Computed values

- Y₂PtTe (space group R3̄m, #166): rMS-RPBEl density of states within about 0.2 eV of the Fermi level 0.568 states/eV per atom, mean Fermi velocity 3.535 10⁵ m/s
- OsAl2 (space group I4/mmm), (001) surface, 4.1 Å film: DFT-r2SCAN surface energy 2.1 J/m²
- LiIn₂BiSeS (space group Imm2, #44): DFT-PBEsol elastic Debye temperature 170.7 K
- MnFeCoNi (space group P3m1, #156): DFT-PBEsol elastic constant C12 199.8 GPa, elastic constant C13 140.9 GPa, elastic constant C33 485.5 GPa, elastic constant C44 116.8 GPa, largest spin moment on one atom 1.363 μB, Poisson's ratio (Hill average) 0.284 [measured: MnFeCoNi (Fm-3m): Poisson's ratio 0.22 (polycrystal)]
- UReB₃ (space group P6₃/mmc, #194), Zr_{U}, sublattice concentration 1/12: DFT-r2SCAN density of states within about 0.4 eV of the Fermi level 0.621 states/eV per atom
- ScHfSn (space group P4/nmm): PET-OMat-S (machine-learned potential) (remark: without LO-TO splitting) top optical phonon 200 cm⁻¹
- FeGa2Al6 (space group P-62m), (10-10) surface, 18.2 Å film: MS-B86bl density of states within about 0.2 eV of the Fermi level 0.305 states/eV per atom, spin polarisation near the Fermi level 7.05 %, largest spin moment on one atom 1.006 μB
- ordered In₀.₇₅Ga₀.₂₅Te₀.₁₂₅Se₀.₈₇₅, neutral V_{In} (site 3 of 6) in a sheet, 32-atom simulation cell: MS1 work function 5.5 eV
- Y5RuIr4 (space group P4/mmm): MACE-MPA-0 (machine-learned potential) energy of formation -0.7 eV per atom
- IrSbAs, (001)-cut slab, slab thickness of about 9 Å, indexed in the ordered cell, As atoms nearest the surface replaced with P: DFT-r2SCAN density of states within about 0.2 eV of the Fermi level 0.422 states/eV per atom
- NbMoPt₁₄ (space group P4/mmm, #123), neutral Nᵢ, 32-atom simulation cell: DFT-r2SCAN largest shift of a host atom 0.264 Å
- MoAl₄ (space group P1, #1): DFT-r2SCAN density of states within about 0.4 eV of the Fermi level 0.337 states/eV per atom
- Pt₂Sn₃ (space group P6₃/mmc, #194), Cu_{Pt}, x_Cu = 8.33%: DFT-PBEsol density of states within about 0.4 eV of the Fermi level 0.313 states/eV per atom
- PdAu, (100)-cut slab, film thickness ca. 9 Å, {0001} surface in the underlying hexagonal setting: DFT-PBEsol work function 5.4 eV
- ordered Sn₀.₂₅Si₀.₇₅ (space group C2/m, #12): DFT-r2SCAN density of states within about 0.4 eV of the Fermi level 0.147 states/eV per atom
- CaMgAgGa (space group F4̄3m, #216), Au_{Ag}, sublattice concentration 1/8: r2SCAN+SOC (remark: doubtful: it includes the strain energy of another functional's geometry) substitution energy -0.9 eV
- Sc₂Hf₂Zr (space group R3̄m, #166): MACE-MPA-0 (machine-learned potential) lowest optical phonon at the zone centre (negative if imaginary) 36.97 cm⁻¹
- Cd₅Zn₂S₇ (space group Cm, #8), neutral V_{Cd} (site 3 of 5), 28-atom simulation cell: DFT (LDA) computed widest gap near the Fermi level 1.129 eV, computed gap between filled and empty levels 0.000 eV
- Eu₂PI (space group R3̄m, #166), (112̄0) surface plane, slab thickness = 6.4 Å: DFT-HSE06 (remark: doubtful) computed band gap 0.8 eV
- CoPd₈ (space group I4/mmm, #139): DFT-r2SCAN density of states within about 0.4 eV of the Fermi level 0.995 states/eV per atom, spin polarisation near the Fermi level -35.24 %, largest spin moment on one atom 2.322 μB
- La2Ir3PtSn4 (space group P-4m2), neutral La vacancy, 30-atom cell, from the pure elements: DFT-HSE06 (remark: doubtful: it includes the strain energy of another functional's geometry) defect formation energy 4.8 eV
- chalcopyrite magnesium silicon arsenide, Co_{Si}, sublattice concentration 1/10: DFT (LDA) net spin moment of the cell 1 μB, largest spin moment on one atom 0.748 μB
- barium zirconate (space group R3̄c, #167), (101̄0) surface plane, slab thickness = 6.8 Å: DFT-HSE06 computed smallest direct gap 5.224 eV [measured: bulk BaZrO3 (cubic perovskite, Pm-3m): smallest direct gap 4.86 eV (UV-visible transmittance)]
- ordered As₂Te₁.₅S₁.₅ (space group Cm, #8): TPSSh (remark: doubtful: it includes the strain energy of another functional's geometry) energy of mixing from As2Te3 and As2S3 in the C2/m structure 13.81 meV/atom